First-principles data

Within r2SCAN+rVV10, hexagonal gallium nitride is found to have a modulus of rigidity of 114 GPa and a modulus of elasticity in tension of 287 GPa. Measurements on GaN (P63mc) find a shear modulus of 118 GPa and a Young's modulus of 294 GPa.
MgHfBr6 (No. 163) was studied in r2SCAN+rVV10, where its modulus of rigidity equals 10 GPa and its modulus of elasticity in tension equals 25 GPa.
Within DFT (r2SCAN), ZrNi2Ge3 (I4/mmm) is found to have a modulus of rigidity of 77 GPa and a modulus of elasticity in tension of 195 GPa.
Hf15RuO32 (P1) was studied in DFT (r2SCAN), where its modulus of rigidity equals 110 GPa and its modulus of elasticity in tension equals 278 GPa.
calcite-type FeBO3 (R-3c) was studied in DFT (r2SCAN), where its modulus of rigidity equals 102 GPa and its modulus of elasticity in tension equals 260 GPa. Experiment gives it a shear modulus of 115.1 GPa (trigonal, 298 K, Hill average from measured single-crystal stiffnesses, Brillouin scattering).
Within DFT (r2SCAN), LiBaB3S6 (No. 9) is found to have a modulus of rigidity of 10 GPa and a modulus of elasticity in tension of 26 GPa.
Within r2SCAN+rVV10, AgFeMo2O8 (No. 12) is found to have a modulus of rigidity of 23 GPa and a modulus of elasticity in tension of 60 GPa.
vanadium(III) oxychloride (No. 59) was studied in DFT (r2SCAN), where its modulus of rigidity equals 21 GPa and its modulus of elasticity in tension equals 51 GPa.
Ho2Ir2Zn (No. 71) was studied in DFT (r2SCAN), where its modulus of rigidity equals 45 GPa and its modulus of elasticity in tension equals 121 GPa.
Within r2SCAN+rVV10, samarium oxide (No. 71) is found to have a modulus of rigidity of 40 GPa and a modulus of elasticity in tension of 108 GPa. In the lab, Sm2O3 (C2/m) shows a shear modulus of 54.8 GPa (polycrystal, room-temperature moduli extrapolated linearly to zero porosity). In the lab, Sm2O3 (phase not stated) shows a Young's modulus of 183 GPa (293 K).
Within DFT (r2SCAN), Y4RhAg (No. 216) is found to have a modulus of rigidity of 25 GPa and a modulus of elasticity in tension of 65 GPa.
15R-zinc sulfide was studied in DFT (r2SCAN), where its modulus of rigidity equals 35 GPa and its modulus of elasticity in tension equals 92 GPa. In the lab, ZnS (phase not stated) shows a Young's modulus of 74.5 GPa (FLIR grade). In the lab, ZnS (sphalerite, F-43m) shows a shear modulus of 31.5 GPa (298 K).
Within DFT (r2SCAN), SmPtAs (No. 194) is found to have a modulus of rigidity of 51 GPa and a modulus of elasticity in tension of 135 GPa.
Mg3NF3 (No. 221) was studied in DFT (r2SCAN), where its modulus of rigidity equals 92 GPa and its modulus of elasticity in tension equals 220 GPa.
D019 trititanium aluminide was studied in r2SCAN+rVV10, where its modulus of rigidity equals 66 GPa and its modulus of elasticity in tension equals 167 GPa. As measured, it has a shear modulus of 59 GPa and a Young's modulus of 144 GPa (close-packed hexagonal).
La6Ga11TaO28 (No. 5) was studied in r2SCAN+rVV10, where its modulus of rigidity equals 43 GPa and its modulus of elasticity in tension equals 116 GPa.
ZrW2O8 (P213) was studied in r2SCAN+rVV10, where its modulus of rigidity equals 31 GPa and its modulus of elasticity in tension equals 85 GPa.
Sc4TaN5 (No. 12) was studied in DFT (r2SCAN), where its modulus of rigidity equals 183 GPa and its modulus of elasticity in tension equals 439 GPa.
Within DFT (r2SCAN), Cs2SrTa2O7 (I4/mmm) is found to have a modulus of rigidity of 48 GPa and a modulus of elasticity in tension of 117 GPa.
lithium orthotantalate (No. 13) was studied in DFT (r2SCAN), where its modulus of rigidity equals 64 GPa and its modulus of elasticity in tension equals 158 GPa.
Within DFT (r2SCAN), BaNi12B6 (No. 166) is found to have a modulus of rigidity of 98 GPa and a modulus of elasticity in tension of 248 GPa.
Within r2SCAN+U, V25O32 (No. 1) is found to have a modulus of rigidity of 88 GPa and a modulus of elasticity in tension of 227 GPa.
Within DFT (r2SCAN), NbW2Mo (No. 71) is found to have a modulus of rigidity of 122 GPa and a modulus of elasticity in tension of 319 GPa.
Within r2SCAN+rVV10, BaGaGe (No. 194) is found to have a modulus of rigidity of 38 GPa and a modulus of elasticity in tension of 91 GPa.